Computed values

According to HSE06+D3(BJ), monoclinic Hf2ZrTiS4Se4 in C2/m has a theoretical band gap of 0.69 eV.
According to MVS, InAl2NAs2 in Imm2 has a theoretical band gap of 1.03 eV.
According to DFT-r2SCAN, tetragonal SrMgZrPt2 in I-4m2 (on the lattice of SrMgTiPt2) has a theoretical band gap of 0.00 eV.
According to DFT-PBEsol, monoclinic Fr2Rb2Cu3AgTe4 in Cm has a theoretical band gap of 0.34 eV.
At the TPSS level, tetragonal Nb3Pd in P4/mmm shows a theoretical band gap of 0.00 eV.
According to vdW-DF3-opt2, orthorhombic Sr2Ru2NiIrAs4 in C222 (-3.6% biaxial strain in the (010) plane) has a theoretical band gap of 0.00 eV.
At the HSE06+D3 level, monoclinic GeSeSO8 in Cm (remark: doubtful: it relaxed to a cell whose proportions differ from the given one's by over 8%) shows a theoretical band gap of 5.23 eV.
According to HISS+SOC, trigonal BeCd2Te3 in P3m1 has a theoretical band gap of 1.96 eV.
At the DFT-HSE06 level, 2H-CuAlO2 (at 12 GPa) shows a theoretical band gap of 3.77 eV.
At the DFT-PBEsol level, tetragonal In2SbBi in P-4m2 shows a theoretical band gap of 0.00 eV.
At the DFT-HSE06 level, HgZn4SSe4 in R3m (-1% biaxial strain in the (10-10) plane) shows a theoretical band gap of 1.21 eV.
At the r²SCANh level, GaAl6P4As3 in R3m shows a theoretical band gap of 2.16 eV.
According to DFT-PBEsol, rhombohedral Nb2V3Fe in R-3m (+3% biaxial strain in the (0001) plane) has a theoretical band gap of 0.00 eV.
At the DFT-HSE06 level, orthorhombic Ga2Al2N3P in Pmm2 shows a theoretical band gap of 0.54 eV.
At the DFT-HSE06 level, tetragonal Sr2Au in I4/mmm shows a theoretical band gap of 0.00 eV.
According to HISS, cubic AlZn3 in Pm-3m (on the lattice of AlPd3) has a theoretical band gap of 0.00 eV.
According to DFT-HSE06, tetragonal Ti2NbSn in P4/mmm has a theoretical band gap of 0.00 eV.
At the rev-vdW-DF2+U level, LaSH in P63/mmc shows a theoretical band gap of 2.13 eV.
Experiment gives LiNbO3 (R3c) an optical gap of 3.8 eV (single crystal, approximate, absorption edge at 330 nm). At the GW (G0W0@PBEsol) level, tetragonal LiNbO3 in P4mm shows a theoretical band gap of 3.72 eV.
In experiments on NbPtGe (Pnma), the band gap is 0 eV (metallic, no gap). According to DFT-HSE06, monoclinic NbPtGe in P21/m has a theoretical band gap of 0.00 eV.
At the rVV10 level, rhombohedral NbBS in R-3m shows a theoretical band gap of 0.00 eV.
According to N12-SX, rhombohedral RbK2LaBr6 in R3 (-0.5% biaxial strain in the (0001) plane) has a theoretical band gap of 5.88 eV.
According to r²SCAN+rVV10, Nb2Mn3Sn in R-3m (on the lattice of Nb2Mn3Ge) has a theoretical band gap of 0.00 eV.
At the DFT-PBEsol level, monoclinic K3Ag2AuCl6 in C2/m shows a theoretical band gap of 3.48 eV.